Calculations on rhombohedral Bi1 F6 Mo1 (R-3) with HSE yield a calculated bandgap of 3.46 eV.
Calculations on the (101) surface of TiAu2 (I4/mmm) (15.8 Å film) with WC yield a calculated bandgap of 0.00 eV.
With HSE, we obtain for a (10-10)-oriented film of C3 Hf1 Zr2 (around 11 Å thick, {211} surface in the parent cubic setting) a calculated bandgap of 0.00 eV.
Calculations on the (110) surface of Ti5Ru4Al (P4/mmm) (6.5 Å film) with HSE yield a calculated bandgap of 0.00 eV.
With HSE, we obtain for the hexagonal Al1 Ir1 Th1(10-10) surface (P-62m) (18.5 Å thick film) a calculated bandgap of 0.00 eV.
With HSE, we obtain for the orthorhombic Hf1 Pd4 Pt3(010) surface (Immm) (4.0 Å thick film) a calculated bandgap of 0.00 eV.
Calculations on orthorhombic ordered Cd0.5Mg0.125Hg0.125Zn0.25Te (Imm2) with HSE yield a calculated bandgap of 1.49 eV.
With TASK, we obtain for a two-dimensional (2D) nanosheet of monoclinic Bi4 Sb2 Se4 Te5 (Cm) (2L) a calculated bandgap of 1.11 eV.
Calculations on CdPbAsSb (Cc) with SG4 yield a calculated bandgap of 0.00 eV.
Calculations on the tetragonal C3 Nb1 Ta1 V1(110) surface (I4mm) (4.4 Å thick film) with GGA-PBEsol yield a calculated bandgap of 0.00 eV.
With HSE, we obtain for the monoclinic Au1 Pd4 Sn1(100) surface (C2/m) (4.2 Å thick film) a calculated bandgap of 0.00 eV.
With HISS, we obtain for a (100)-oriented film of Cu1 Ir1 (≈11-Å-thick layer, film plane {111} in the underlying cubic frame, outermost Cu exchanged for Pt) a calculated bandgap of 0.00 eV.
With HSE12s, we obtain for the (110) surface of RhPdZnAl (P4mm) (8.5 Å film) a calculated bandgap of 0.00 eV.
With GW (G0W0 from r2SCAN), we obtain for rocksaline MgWN2 a calculated bandgap of 1.60 eV.
Calculations on the (110) surface of MgZrPd2 (Fm-3m) (4.6 Å film) with rVV10 yield a calculated bandgap of 0.00 eV.
Calculations on the (001) surface of ZrNiSi2 (Cmcm) (9.6 Å film) with HISS yield a calculated bandgap of 0.00 eV.
With HISS+SOC, we obtain for the trigonal ordered In0.5Ga0.5P0.25Sb0.75(11-20) surface (P3m1) (10.8 Å thick film) a calculated bandgap of 1.44 eV.
Calculations on the (100) surface of Mg5HfAu6 (C2/m) (13.9 Å film) with r²SCAN yield a calculated bandgap of 0.00 eV.
With HSE, we obtain for the (11-20) surface of Pd2AgCuIn (R3m) (8.7 Å film) a calculated bandgap of 0.00 eV.
Calculations on cubic ordered Hf0.25Zr0.75PdCuIn (P-43m) with r²SCAN yield a calculated bandgap of 0.00 eV.
Calculations on the tetragonal Sc3 Y2(110) surface (I4/mmm) (9.5 Å thick film) with HSE yield a calculated bandgap of 0.00 eV.
As measured, Pb1 Se1 (halite, Fm-3m) has a band gap of 0.26 eV (298 K). Calculations on orthorhombic Pb1 Se1 (Cmcm) with B1WC yield a calculated bandgap of 0.36 eV.
Calculations on monoclinic Ag1 Au3 Cs6 I2 (C2) with GGA-PBEsol yield a calculated bandgap of 1.89 eV.
With TM, we obtain for monoclinic Al2 Ge1 Ru3 (P2/m) a calculated bandgap of 0.00 eV.
With r²SCAN, we obtain for monoclinic N2 S1 Se1 Te1 Y4 (Cm) a calculated bandgap of 1.44 eV.
Experiment gives ScVO4 (I41/amd) an optical gap of 3.49 eV (77 K, lowest band of the luminescence excitation spectrum). Calculations on zircon ScVO4 with DD-r2SCANH yield a calculated bandgap of 4.81 eV.
With r2SCAN+rVV10, we obtain for orthorhombic Co1 Si2 Zr3 (Pnma) a calculated bandgap of 0.00 eV.
With HSE, we obtain for a (110)-oriented film of Ca1 Ru1 Y2 (≈10-Å-thick layer with the outermost Ca substituted by Mg, indices in the ordered crystal's lattice basis) a calculated bandgap of 0.00 eV.
With HSE, we obtain for monoclinic B2 Ba2 Mg1 S6 (C2/m) a calculated bandgap of 2.77 eV.
With HSE, we obtain for the rhombohedral Ag2 Pt3(10-11) surface (R-3m) (7.2 Å thick film) a calculated bandgap of 0.00 eV.
Calculations on the monoclinic P1 Sc3 Te1(010) surface (P2_1/m) (5.8 Å thick film) with HSE yield a calculated bandgap of 0.00 eV.
With PBEsol+DMFT, we obtain for orthorhombic Mn1 Pd3 Pt1 Zn3 (Pmmm) a calculated bandgap of 0.00 eV.